Simulation summary

Calculations on Cs2PbCdBr3Cl3 [Pmmm] with r2SCAN meta-GGA yield a cell volume per atom of 35.3 Å³/atom.
Calculations on WRuO4 [P-421m] with r2SCAN meta-GGA yield a cell volume per atom of 10.8 Å³/atom.
Calculations on BaNCSCl [P21/m] with PET-OMAD-S (machine-learned potential) yield a cell volume per atom of 22.6 Å³/atom. When it is measured, the volume is 23.32 Å³/atom (diffraction).
With DFT (PBEsol), we obtain for AlBN2 [Pmc21] a cell volume per atom of 8.0 Å³/atom.
Calculations on HfZrTi2O8 [P2] with AM05 yield a cell volume per atom of 12.7 Å³/atom.
With MACE-MPA-0 (machine-learned potential), we obtain for GaScN2 [P4/mmm] a cell volume per atom of 10.8 Å³/atom.
Calculations on LiNb2O5 [Pmmn] with r2SCAN meta-GGA yield a cell volume per atom of 12.3 Å³/atom.
Calculations on YLuO3 [R32] with MACE-MPA-0 (machine-learned potential) yield a cell volume per atom of 14.2 Å³/atom.